PET-OMat-S+D3(BJ) (machine-learned potential) predicts that BaBi₂Mg₂O₈ [R3̄] has a volume of 14.8 Å³/atom.
SevenNet-l3i5 (machine-learned potential) predicts that Hf3Nb3Pd2 [Immm] has a volume of 18.8 Å³/atom.
r²SCAN predicts that CoFeNi₂ [P4/mmm] ((001) in-plane biaxial strain of +1%) has a volume of 11.0 Å³/atom.
Experimentally, AlAs (F-43m) has a volume of 22.67 Å³/atom (diffraction). GFN1-xTB (tight binding) predicts that wurtzite AlAs [P6₃mc] has a volume of 21.7 Å³/atom.
r²SCAN predicts that Ge₃Si₅ [R3m] has a volume of 21.1 Å³/atom.
AM05 predicts that Nb₂VW₃ [P4/mmm] has a volume of 15.7 Å³/atom.
MACE-MPA-0 (machine-learned potential) predicts that Co₂NiTa [P4/mmm] has a volume of 12.2 Å³/atom.
HSE gives InSbTi [P4/nmm] a volume of 21.5 Å³/atom.
Experiment gives unstrained PS3Sn (P21/c) a volume of 22.66 Å³/atom (diffraction). r²SCAN+rVV10 gives PS₃Sn [R3̄] (-1% axial strain in the [112̄0] direction) a volume of 24.1 Å³/atom.
rVV10 gives O₄Pb₂Sn [P1] a volume of 18.4 Å³/atom.
OFR2 predicts that BaCaNi2Si2 [P4mm] has a volume of 22.5 Å³/atom.
GGA-PBEsol gives Al₅As₃InP₃ [P3m1] a volume of 22.4 Å³/atom.
As measured, BNi (Cmcm) has a volume of 8.02 Å³/atom (diffraction). LDA gives BNi [P6₃/mmc] a volume of 8.1 Å³/atom.
LDA predicts that AcAgOSe [P4/nmm] ((110) in-plane biaxial strain of +1.5%) has a volume of 20.2 Å³/atom.
GFN1-xTB (tight binding) gives AlAsInP [P3m1] a volume of 23.7 Å³/atom.
HSE predicts that AlCuSSe [Cm] has a volume of 20.4 Å³/atom.
r²SCAN+SOC predicts that Br₂Cs [C2/m] has a volume of 46.9 Å³/atom.
GGA-PBEsol predicts that BiGe₂SbSe₅ [Cm] has a volume of 25.8 Å³/atom.
PET-OMat-S (machine-learned potential) gives MgO₂Sr [R3̄m] a volume of 13.5 Å³/atom.
optPBE-vdW gives Cd2Sb2O7 [Fd-3m] a volume of 13.0 Å³/atom.
GFN1-xTB (tight binding) predicts that CSi3 [P-6m2] has a volume of 16.4 Å³/atom.
r²SCAN predicts that BaSe₂Te [Cc] (remark: doubtful: it relaxed to a cell whose proportions differ from the given one's by over 8%) has a volume of 38.3 Å³/atom.
r²SCAN predicts that AlN₂Sc [P2/m] has a volume of 9.9 Å³/atom.
AM05 gives LaMgNi2Ga2 [P-3m1] (at 9 GPa) a volume of 16.2 Å³/atom.
PET-OMat-S+D3(BJ) (machine-learned potential) predicts that AlAs₂In₃Sb₂ [Pmm2] has a volume of 30.1 Å³/atom.
PET-OMat-S+D3(BJ) (machine-learned potential) gives Se₂Sr₃Te [P3̄m1] a volume of 32.1 Å³/atom.
GGA-PBEsol gives C₃Si₅ [I4̄2m] (+3% axial strain in the [001] direction) a volume of 12.5 Å³/atom.
SG4 gives LaIr5Al2 [I4/mmm] a volume of 15.3 Å³/atom.
MACE-MPA-0 (machine-learned potential) gives In₂Rh [I4/mcm] a volume of 20.7 Å³/atom.
LDA predicts that Mg3Te2Se [Immm] has a volume of 24.0 Å³/atom.
SevenNet-l3i5 (machine-learned potential) gives As₂SSc₃ [P3̄m1] a volume of 19.9 Å³/atom.
As measured, OTa (Fm-3m) at ambient pressure has a volume of 10.81 Å³/atom (diffraction). HISS predicts that OTa [R3̄m] (external pressure of 8 GPa) has a volume of 10.5 Å³/atom.